Mg3In5Al4C4 (P-3m1, trigonal)
functional: r2SCAN+rVV10
formation enthalpy: -0.11 eV/atom

BaHg (Pm-3m, cubic)
functional: isotropic Eliashberg theory in r2SCAN
r2SCAN-based critical temperature within the isotropic Migdal–Eliashberg formalism: 0.4 K
measured: superconducting temperature = 2.32 K (CsCl type)

Nb2N3 (P-4m2, tetragonal)
functional: r²SCAN
phonon-limited electrical resistivity at 300 K in the lowest-resistivity direction: 51.43 uOhm cm
ratio of the resistivity along the least conductive direction to that along the most conductive: 3.74
electrical resistivity due to phonon scattering at 77 K, calculated with Ziman's formula and the r2SCAN functional: 6.19 uOhm cm
temperature coefficient of the phonon-limited resistivity at 300 K in r2SCAN: 0.42 % per K
Drude relaxation time at 300 K (r2SCAN): 5.2 fs
ħω_p (r²SCAN): 3.71 eV

BiAlCl6 (P-31c)
functional: an optimally tuned hybrid with spin-orbit coupling
calculated energy band gap: 4.98 eV

Ni3Ga2Ge (P6/mmm)
functional: r²SCAN
phonon-limited electrical resistivity at 300 K in the lowest-resistivity direction: 4.90 uOhm cm
ratio of the resistivity along the least conductive direction to that along the most conductive: 4.42
electrical resistivity due to phonon scattering at 77 K, calculated with Ziman's formula and the r2SCAN functional: 1.52 uOhm cm
temperature coefficient of the phonon-limited resistivity at 300 K in r2SCAN: 0.37 % per K
Drude relaxation time at 300 K (r2SCAN): 16.0 fs
ħω_p (r²SCAN): 5.50 eV

body-centered tetragonal BN
functional: r2SCAN+D4
remark: without LO-TO splitting
highest Γ-point phonon frequency: 1202 cm-1
measured: BN (hexagonal, AA' stacking, P63/mmc): highest zone-centre phonon = 1366 cm⁻¹ (Raman spectroscopy)

Ti6Cu8Be15 (Fm-3m, cubic)
functional: r²SCAN
density ρ: 5.05 g/cc
energy relative to the most stable decomposition products: -59 meV per atom
E_coh: 4.26 eV/atom
D(EF): 0.41 per eV per atom

AgPbSeF (P4/nmm)
functional: r2SCAN+rVV10
Brillouin figure (n⁷p²/ρv)_max: 652 10⁻⁹ m² s/kg
dn_avg/dP: 6.74 10⁻³ per GPa
maximum stress-optic coefficient: 39.87 per TPa
maximum acousto-optical figure of merit n⁶p²/(ρv³) for longitudinal sound waves: 27.45 10⁻¹⁵ s³/kg

Li3TiS3Br (R3m, rhombohedral)
functional: r²SCAN
density ρ: 2.95 g/cc
energy relative to the most stable decomposition products: 124 meV per atom
E_coh: 3.93 eV/atom

HgIBr (Pmmn)
functional: an optimally tuned hybrid (PBE-based, with a spin-orbit correction)
calculated Eg,dir − Eg,fund (OT hybrid functional): 0.00 eV

cubic BiO2
functional: r²SCAN
rms group velocity of electrons at the Fermi energy: 3.04 10⁵ m/s

Sc3Be2Si2As (R-3m, rhombohedral)
functional: isotropic Eliashberg theory in PBEsol
Tc (isotropic Migdal–Eliashberg): 0.0 K